First-principles data

crystal & symmetry & case & method & remark & ε$_s$ & expt. \\
\hline
BaCu$_2$GeS$_4$ & P3$_1$21 & P = 1 GPa & r2SCAN meta-GGA & - & 10.2 & - \\
CuAlTe$_2$ & I$\bar{4}$2d & - & PBEsol+U & - & 10.6 & - \\
CsRbMg$_3$SiAs$_4$ & P2 & +1.5% shear deformation between [010] and [100] & DFT (PBEsol) & doubtful & 13.7 & - \\
ilmenite-type ZnSiO3 & R-3 & at 10 GPa & r2SCAN meta-GGA & - & 10.9 & - \\
ordered Zn$_{0.8}$Cd$_{0.2}$S & I$\bar{4}$m2 & - & DFT (PBEsol) & - & 9.3 & - \\
BaSrMgAs$_2$ & Cmc2$_1$ & - & DFT (PBEsol) & doubtful & 16.8 & - \\
ordered Ga$_{0.2}$Al$_{0.8}$As & I$\bar{4}$m2 & - & DFT (PBEsol) & - & 12.3 & - \\
KCuSe & Cmcm & in the KCuS lattice & r2SCAN+D3(BJ)-ATM & - & 6.2 & - \\
NaLuPo$_2$ & R$\bar{3}$m & uniaxial [11$\bar{2}$0] strain of +0.8% & DFT (PBEsol) & doubtful & 18.2 & - \\
Cs$_2$HfBr$_6$ & R$\bar{3}$m & - & DFT (PBEsol) & - & 7.4 & - \\
CaTe & P6$_3$/mmc & P = 1.5 GPa & r2SCAN meta-GGA & - & 10.9 & - \\
α-Zn2V2O7 & C2/c & +2% biaxial strain in the (001) plane & DFT (PBEsol) & - & 10.2 & unstrained Zn2V2O7 (C2/c): static permittivity = 9.67 (polycrystal, microwave dielectric measurement) \\
orthorhombic CaSnO$_3$ & - & - & r2SCAN meta-GGA & - & 16.2 & static permittivity = 14 (ceramic) \\
CdB$_2$PbO$_6$ & R$\bar{3}$ & biaxially strained by -1.2% in the (10$\bar{1}$0) plane & DFT (PBEsol) & - & 12.4 & - \\
SrMg$_2$P$_2$O$_8$ & R$\bar{3}$ & - & r2SCAN+D4 & - & 10.1 & - \\
SrCu$_2$SiS$_4$ & I$\bar{4}$2m & - & DFT (PBEsol) & - & 11.0 & - \\